First-principles data

manganese diboride in P6/mmm, hexagonal / DFT (r2SCAN) / near-Fermi-level density of states (DOS, window half-width ≈ 0.4 eV) 0.140 states/eV per atom / maximum atom-resolved spin moment 3.048 μB [measured: ordered moment 2.6 μB (powder, for Mn, neutron diffraction)]
VTaC$_{2}$ in R-3m, rhombohedral, Ti substituting for Ta (Ti$_{Ta}$), 1/7 substitution / AM05 / near-Fermi-level density of states (DOS, window half-width ≈ 0.4 eV) 0.402 states/eV per atom
Ti$_{2}$SiGe in Pm, monoclinic / DFT-PBEsol / near-Fermi-level density of states (DOS, window half-width ≈ 0.4 eV) 0.576 states/eV per atom
Ba$_{2}$RuNbO$_{6}$ in P4/mmm, tetragonal / DFT-PBEsol / near-Fermi-level density of states (DOS, window half-width ≈ 0.4 eV) 0.329 states/eV per atom / degree of spin polarisation around E$_{F}$ -16.41 % / maximum atom-resolved spin moment 0.762 μB